Simulation summary

According to PBE+SOC, MoReSe4 [P-6m2] has a density of states within about 0.2 eV of the Fermi level of 0.564 states/eV per atom.
When CdSe (P63mc) is measured, the volume is 28.05 Å³/atom (diffraction). At the LAK level, wurtzite cadmium(II) selenide shows a volume of 30.5 Å³/atom.
At the DFT (PBE) level, ZrTiH4 [C2/m] (-2% biaxial strain parallel to (001)) shows a lattice constant a of 5.402 Å, a lattice constant b of 3.311 Å, a lattice constant c of 5.706 Å, a density of 4.840 g/cm³, a mean distance to the nearest neighbour of 1.949 Å and a shortest distance from Zr to its first shell of neighbours of 2.032 Å.
When unstrained AlSb (zincblende, F-43m) is measured, the electron mass is 0.39 m_e. According to GLLB-SC, wurtzite aluminium antimonide (ε_biax = +1% in the (11-20) plane, all other strains zero) has a mean electron effective mass of 0.17 m_e.
According to r2SCAN meta-GGA, Ti5V3Si8 [Cmmm] (+3% uniaxial deformation along [001]) has a lattice constant a of 8.314 Å, a lattice constant b of 14.84 Å, a lattice constant c of 3.602 Å, a density of 4.609 g/cm³, a mean distance to the nearest neighbour of 2.563 Å and a shortest distance from Si to its first shell of neighbours of 2.539 Å.
According to DFT (PBEsol), Mn3FeF8 [P2/m] has a volume of 12.6 Å³/atom.
According to DFT (PBE), BiSn [Fm-3m] (-1% uniaxial deformation along [110]) has a volume of 32.3 Å³/atom.
According to r2SCAN+D3(BJ), Cs3RbF4 [Cmmm] has a calculated band gap of 5.88 eV.
According to PBE+D3(BJ), Cd2PI [R3m] (-1% biaxial strain in the (0001) plane) has a volume of 30.7 Å³/atom.
According to PET-OMAD-S (machine-learned potential), Sc2AlGaO6 [R3] (+2.4% biaxial strain in the (0001) plane) has an energy relative to the unstrained cell of 14.94 meV/atom and a mean in-plane stress, positive in tension of 9.465 GPa.
In the lab, SiO2 (P42/mnm) shows a C33 of 776 GPa (stishovite (rutile structure), 298 K), a C44 of 252 GPa (stishovite (rutile structure), 298 K), a Poisson's ratio of 0.204 (ultrasonic sound velocities), a longitudinal speed of sound of 11.92 km/s (stishovite, 300 K), a transverse speed of sound of 7.16 km/s (stishovite, 300 K) and a Debye temperature of 1152 K (stishovite, 298 K). According to DFT (PBE), stishovite (SiO2) [P42/mnm] has an elastic constant C33 of 691.5 GPa, an elastic constant C44 of 229.0 GPa, a Poisson's ratio (Hill average) of 0.201, a longitudinal speed of sound in a polycrystal of 11.42 km/s, a transverse speed of sound in a polycrystal of 6.984 km/s and an elastic Debye temperature of 1146 K.
According to PET-OMAD-S (machine-learned potential), InGa2AlAs4 [Cm] has a volume of 24.1 Å³/atom.
At the DFT (PBE) level, a sheet of CrNbSe4 shows a lattice constant a of 3.493 Å, a lattice constant b of 5.947 Å, a mean distance to the nearest neighbour of 2.527 Å and a height between the outermost atoms of 3.245 Å.
According to optB88-vdW, CdI2-type platinum(IV) selenide (-3% axial strain along [1-100] at fixed cross-section) (remark: doubtful: it relaxed to a cell whose proportions differ from the given one's by over 8%; without LO-TO splitting) has a highest zone-center phonon frequency of 221 cm-1.
At the DFT-LDA level, Zn4S3Se [Pm] (+1.5% uniaxial deformation along [001]) shows a mean electron effective mass of 0.16 m_e.
At the MACE-MPA-0 (machine-learned potential) level, Ba2RuNbO6 [P4/mmm] (remark: without LO-TO splitting) shows a highest zone-center phonon frequency of 567 cm-1.